{"formula": "Pd6Te", "sg": "R-3m", "case": "(10-17) surface", "xc": "r²SCAN+rVV10", "surface energy per unit area [J/m^2]": 1.5}
{"formula": "CaLaCrMoO6", "sg": "Pc", "case": "(010) surface", "xc": "r²SCAN+U", "H adsorption energy at an anion site [eV]": -0.87}
{"formula": "CsBiSiS4", "sg": "P21/c, #14", "xc": "r²SCAN, without spin-orbit coupling, over all directions", "conduction-band effective mass [m₀]": 1.51}
{"formula": "BaIrGa3", "sg": "Imma, #74", "xc": "r²SCAN+rVV10", "elongation of the equilibrium crystal shape": 1.03, "Wulff shape flatness": 1.09, "Wulff area fraction of the main facet family [%]": 40, "average surface energy of the equilibrium crystal shape [J/m^2]": 1.046, "formation energy at a particle size of 5 nm [eV per atom]": -0.398, "Wulff crystal sphericity": 0.91}
{"formula": "Li5Ir3", "sg": "Fmmm, #69", "xc": "DFT (r2SCAN)", "volume [Å³ per atom]": 13}
{"formula": "ThNiCu", "sg": "Pmma, #51", "xc": "DFT (r2SCAN)", "volume [Å³ per atom]": 19}
{"formula": "Bi24PdAs7S48", "sg": "P1, #1", "xc": "r²SCAN+rVV10", "shear modulus G [GPa]": 11, "Young's modulus [GPa]": 29}
{"formula": "olivine magnesium orthogermanate", "xc": "DFT (r2SCAN)", "enthalpy of formation [eV per atom]": -2.6}
{"formula": "BaPd3Hg2", "sg": "Pmmm, #47", "case": "no spin", "xc": "DFT (r2SCAN)", "calculated band gap Eg [eV]": 0.0}
{"formula": "Zr2O(PO4)2", "sg": "Cmce", "xc": "DFT (r2SCAN)", "ε∞ (r2SCAN)": 3.30}
{"formula": "HfNCl", "sg": "R-3m", "xc": "optB86b-vdW", "ρ [g/cm3]": 7.41, "formation energy with respect to competing phases [meV per atom]": -147}
{"formula": "Ni2Be", "sg": "I4/mmm, #139", "xc": "DFT-PBEsol", "calculated band gap Eg [eV]": 0.0}
{"formula": "Sr2MgTeO6", "sg": "I4/m, #87", "xc": "a hybrid's calculation of manganese's light (HSE06 ΔSCF on r²SCAN+U's structure, scaled to measurement)", "emission energy Eem of Mn²⁺ [eV]": 1.968}
{"formula": "BaTa2V2O11(0001) surface", "sg": "R-3m, #166", "xc": "DFT (r2SCAN)", "r2SCAN-calculated energy of nondissociative adsorption of H2 [eV]": -0.11}
{"formula": "stannite copper zinc tin selenide", "xc": "DFT-PBEsol", "volume [Å³ per atom]": 23, "measured": "volume 22.93 Å³/atom (diffraction)"}
{"formula": "Ag2MgGeTe4(110) surface", "sg": "I-4, #82", "xc": "DFT (r2SCAN)", "r2SCAN-calculated energy of nondissociative adsorption of H2 [eV]": -0.13}
{"formula": "Ni2Ge3O8", "sg": "C2/m, #12", "xc": "hybrid DFT (HSE06)", "calculated band gap Eg [eV]": 4.2}
{"formula": "LiPd5Bi2(100) surface", "sg": "Pmma, #51", "xc": "DFT (r2SCAN)", "r2SCAN-calculated energy of nondissociative adsorption of CH4 [eV]": -0.10}
{"formula": "Ba2PBr", "sg": "R-3m, #166", "xc": "r²SCAN+rVV10", "ρ [g/cm3]": 4.34, "formation energy with respect to competing phases [meV per atom]": -64, "crystal binding energy relative to isolated atoms [eV per atom]": 4.22, "measured": "density 4.33 g/cm³ (anti-α-NaFeO2 type)"}
{"formula": "HoGa(010) surface", "sg": "Cmcm, #63", "xc": "RPBE", "DFT (RPBE) adsorption energy for N* [eV]": -1.01}
{"formula": "Ge3Te4", "sg": "R-3m, #166", "xc": "rev-vdW-DF2", "ρ [g/cm3]": 6.27, "formation energy with respect to competing phases [meV per atom]": 30, "Fermi-level density of states [per eV per atom]": 0.64}
{"formula": "TcAl6", "sg": "Cmcm, #63", "xc": "r²SCAN, from the Fermi surface", "mean free-carrier plasma frequency ωpl [eV]": 3.27}
{"formula": "Hf3As", "sg": "C2/c, #15", "xc": "DFT (r2SCAN)", "shear modulus G [GPa]": 75, "Young's modulus [GPa]": 191}
{"formula": "PbCdTe2", "sg": "R-3m, #166", "xc": "r²SCAN+rVV10", "K0 [GPa]": 51}
{"formula": "thorutite (thorium titanate)", "case": "(110) surface plane", "xc": "r²SCAN+rVV10", "surface energy per unit area [J/m^2]": 1.0}
{"formula": "RuIn2(111) surface", "sg": "Fddd, #70", "xc": "DFT (r2SCAN)", "surface energy per unit area [J/m^2]": 1.1}
{"formula": "2H-molybdenum(IV) telluride(0001) surface", "xc": "HSE06, as a correction to r²SCAN+rVV10", "ionization energy (HSE06) [eV]": 5.08, "EA (HSE06) [eV]": 3.89, "measured": "ionisation energy 4.9 eV ((0001) face, photoemission); MoTe2 (P63/mmc): electron affinity 4.14 eV (film, 5.6 nm, UPS valence edge combined with the Tauc gap)"}
{"formula": "sarcopside Fe3(PO4)2", "sg": "P21/c", "xc": "r²SCAN+U", "OH adsorption free energy [eV]": 0.64, "OER overpotential [V]": 0.96, "ΔG_O* − ΔG_OH* [eV]": 1.30}
{"formula": "LiCu6Au12", "sg": "R-3, #148", "case": "neutral copper vacancy defect, Cu-rich", "xc": "DFT (r2SCAN)", "ΔEf [eV]": 0.5}
{"formula": "Pb7Sn24BTe32", "sg": "R3m, #160", "xc": "HSEsol", "ρ [g/cm3]": 6.82, "formation energy with respect to competing phases [meV per atom]": 48}
{"formula": "GeSiS3", "sg": "P21/c, #14", "xc": "r²SCAN+D4", "total magnetic moment per atom [μB per atom]": 0.0}
{"formula": "Cr3GaC2", "sg": "P63/mmc, #194", "xc": "DFT (r2SCAN)", "volume [Å³ per atom]": 11}